Computed values

Ba2Er2O5 in C2/m, (010)-plane biaxial strain: +2.25% | rigid-ion Morse (force field) | volume: 17.4 Å³/atom
TiGaSi in Cmcm, under an applied pressure of 3 GPa | DFT (LDA) | volume: 14.0 Å³/atom
InSb2Te in P-1 | DFT (PBEsol) | volume: 29.4 Å³/atom
Ti4TaMo3Al2 in P4mm | MACE-MPA-0 (machine-learned potential) | volume: 16.4 Å³/atom
KRbMg3GeP4 in P2, -2.4% [001] uniaxial strain | hybrid DFT (HSE06) | volume: 25.1 Å³/atom
Ta3NbAs4 in C2 | r2SCAN+SOC | volume: 17.4 Å³/atom
Cd2Be2S3Se in Amm2 | DFT (r2SCAN) | volume: 20.1 Å³/atom
SiS2 in Pna21, -0.75% biaxial strain in the (001) plane | HISS | volume: 21.6 Å³/atom [experiment: unstrained SiS2 (I-42d): volume = 21.34 Å³/atom (diffraction)]
YZr2Ni in P4mm | MS-PBEl | volume: 21.8 Å³/atom
NbOsSb in F-43m | PET-OMat-S (machine-learned potential) | volume: 20.2 Å³/atom
SrHgSn in P63mc, +2% [0001] uniaxial strain | DFT (LDA) | volume: 27.3 Å³/atom
FePt2Ni in P4/mmm | DFT (PBEsol) | volume: 13.2 Å³/atom
RuCu8 in I4/mmm | PET-OMat-S (machine-learned potential) | volume: 12.1 Å³/atom
InGa4Sb5 in R3m, (0001)-plane biaxial strain: +2.4% | hybrid DFT (HSE06) | volume: 31.3 Å³/atom
Ga5N3As2 in R3m, +1% biaxial strain in the (10-10) plane | DFT (PBEsol) | volume: 15.6 Å³/atom
BeCN2 in I-42d, under an applied pressure of 12 GPa | PET-OMat-S (machine-learned potential) | volume: 8.5 Å³/atom